DFT results

When Li₆Mn₂CoO₆ in C2/c is calculated with PBE+U, the magnetization M is 0.00 μ_B/atom. When W₇Co in Im3̄m is calculated with DFT (LDA) (remark: doubtful), the volume per atom is 14.8 Å³ per atom. When IrPt₂NiSi₄ in Pm ((100) plane strained biaxially by +3%) is calculated with PET-OMat-S (machine-learned potential), the E_strain is 23.81 meV atom⁻¹ and the average in-plane stress (tensile positive) is 8.354 GPa. When NaY₂FeO₆ in R3̄ (-1.5% [0001] uniaxial strain) is calculated with DFT (LDA), the reciprocal of the direction-averaged inverse hole effective mass is 0.854 mₑ and the largest local spin magnetic moment μ_spin is 2.478 μB. When In₂NSb in P4̄m2 is calculated with DFT (LDA), the wavenumber of the lowest-lying optical phonon at the Brillouin zone centre (negative if imaginary) is 18.19 cm⁻¹. When TaNbO₅ in Pmn2₁ (+3% [001] uniaxial strain) is calculated with PBE0@PBE, the calculated electronic band gap is 4.70 eV. When Sr₂ScReO₆ in Fm3̄m ((001) plane strained biaxially by +0.75%) is calculated with DFT-PBEsol (remark: doubtful), the spin polarization P close to the Fermi level is 22.49 % and the largest local spin magnetic moment μ_spin is 0.450 μB. When Sc₂O₂Se in I4/mmm (at p = 15 GPa) is calculated with DFT-HSE06, the calculated smallest direct gap is 3.270 eV. We ran DFT-PBE on VCoSi in F4̄3m (remark: without LO-TO splitting) and found that its top zone-centre optical mode is 360 cm⁻¹. When Cs₄Au₆S₅ in P31m ((0001) in-plane biaxial strain of +4.5%, no out-of-plane cell relaxation) is calculated with DFT-PBEsol, the calculated smallest direct gap is 2.295 eV. We ran PBE+D3(BJ) on BiSb₅Te₉ in Cm ((001) plane strained biaxially by +2.4%) and found that its volume per atom is 32.5 Å³ per atom. When Hf₃Al₃C₅ in P6₃/mmc (at p = 2 GPa) is calculated with DFT-PBE, the volumetric strain is -0.966 %. When In2Ga4P5As in Cm is calculated with PET-OMAD-S+D3(BJ) (machine-learned potential), the Voigt–Reuss–Hill shear modulus is 36.49 GPa, the VRH-averaged elastic modulus E is 94.34 GPa, the Poisson's ratio (Voigt–Reuss–Hill average) is 0.293, the Vickers hardness HV from an empirical formula is 5.511 GPa, the longitudinal wave speed cL in a polycrystal is 5.128 km/s and the aggregate shear-wave velocity VS is 2.777 km/s. When MoSn₂S₆ in C2/m is calculated with r2SCAN+rVV10, the electronic DOS in a window of about ±0.2 eV centered on the Fermi energy is 0.235 states/eV per atom, the spin polarization P close to the Fermi level is 36.55 % and the largest local spin magnetic moment μ_spin is 1.440 μB. We ran CHGNet 0.3.0 (machine-learned potential) on orthorhombic ZnGeN₂ in Pna2₁ and found that its volume per atom is 11.7 Å³ per atom. Measurements on it find a volume of 11.40 Å³/atom (diffraction). We ran DFT-PBE on Cd₆As₃Bi in R3̄m (remark: doubtful: it includes the strain energy of another functional's geometry) and found that its heat of formation is 0.11 eV atom⁻¹. We ran PBE+rVV10L on Fe₂CoPt in Pmm2 ((001) plane strained biaxially by +1.6%) and found that its magnetization M is 1.96 μ_B/atom. When PbZrO₃ in Amm2 (+0.75% [010] uniaxial strain) is calculated with PET-OMat-S (machine-learned potential) (remark: without LO-TO splitting), the top zone-centre optical mode is 526 cm⁻¹. We ran DFT-PBEsol on Ga5Al2NAs6 in Cm (remark: doubtful: a label or description may not fit the structure that was computed) and found that its unit-cell edge length a is 6.717 Å, its b lattice parameter is 3.909 Å, its c lattice constant is 22.43 Å and its β (conventional cell) is 95.73 degrees. When NbTi₃C₂Si₂ in Pmm2 is calculated with DFT-PBEsol, the maximum first-shell bond length around silicon is 3.020 Å. We ran rev-vdW-DF2 on BN in P-6m2 (+3% biaxial strain in the (0001) plane) and found that its unit-cell edge length a is 2.586 Å, its c lattice constant is 6.480 Å, its volumetric mass density is 2.196 g/cm³, its ⟨dNN⟩ is 1.493 Å, its shortest N nearest-neighbour distance is 1.493 Å and its maximum first-shell bond length around nitrogen is 1.493 Å. In the lab, unstrained BN (cubic (cBN), F-43m) shows a density of 3.43 g/cm³ (293 K). In the lab, unstrained BN (α, hexagonal, P-6m2) shows a = 2.504, c = 6.661 Å. We ran DFT (LDA) on FeNiSi₂ in P2₁ ((001) plane strained biaxially by -4.5%) and found that its volume per atom is 10.0 Å³ per atom. When Fe₂IrAl in P4/mmm is calculated with DFT-PBEsol, the volumetric mass density is 11.14 g/cm³, the ⟨dNN⟩ is 2.553 Å, the unit-cell edge length a is 2.659 Å and the mean bond length between the Ir site and its 12 nearest neighbours is 2.611 Å. When rhombohedral Sb (+4.5% shear deformation between [0001] and [11̄00]) is calculated with DFT-PBEsol, the E_strain is 7.505 meV atom⁻¹ and the shear stress τ is 1.769 GPa. We ran DFT-PBE on BaSrZrTiO6 in Pmm2 (-1.5% uniaxial strain along [001]) (remark: doubtful) and found that its reciprocal of the direction-averaged inverse hole effective mass is 1.271 mₑ. We ran DFT (LDA) on NaAg₂AsS₄ in I4̄2m (at the lattice parameters of NaAg₂SbS₄) and found that its calculated smallest direct gap is 0.815 eV. We ran DFT-HSE06 on LaPrCl₆ in P6̄ ((0001) plane strained biaxially by +2.4%) and found that its magnetization M is 0.25 μ_B/atom. We ran SevenNet-0+D3(BJ) (machine-learned potential) on Ba₂InSbSe₅ in Cmc2₁ (+2.25% [001] uniaxial strain) and found that its volume per atom is 30.0 Å³ per atom. In experiments on unstrained Ba2InSbSe5 (Cmc21), the volume is 29.56 Å³/atom (153 K, diffraction). When NbWAl₂N₄ in P3m1 is calculated with DFT-PBEsol, the heat of formation is -0.85 eV atom⁻¹. When InGaN2 in P3m1 (at 9 GPa) is calculated with DFT-PBEsol, the volumetric strain is -5.087 %. We ran rVV10 on CsCl-type LiHg in Pm-3m and found that its volume per atom is 19.1 Å³ per atom. When LiHg (Pm-3m) is measured, the volume is 17.76 Å³/atom (diffraction). We ran DFT-r2SCAN on Cd2ZnSeTe2 in Imm2 and found that its reciprocal of the direction-averaged inverse hole effective mass is 0.216 mₑ.